[r²SCAN] TiCrSi2 (space group Pbam): volume per atom = 13.3 Å³/atom
[r2SCAN+U] SrCoO2F (space group P21): volume per atom = 14.7 Å³/atom
[r²SCAN] In2W2O5 (space group P-1): volume per atom = 16.1 Å³/atom
[r²SCAN] NaBaTaReO6 (space group F-43m): volume per atom = 12.8 Å³/atom
[r2SCAN+U] AgMo2O2(PO4)(P2O7) (space group P21/c): volume per atom = 13.2 Å³/atom; vs measured: volume 13.10 Å³/atom (diffraction)
[r2SCAN+rVV10] Cu5GaO3S (space group Cmc21): volume per atom = 12.7 Å³/atom
[r2SCAN+rVV10] V3Se5 (space group C2/m): volume per atom = 23.4 Å³/atom
[r²SCAN] CsBiMoSe5 (space group P1): volume per atom = 32.4 Å³/atom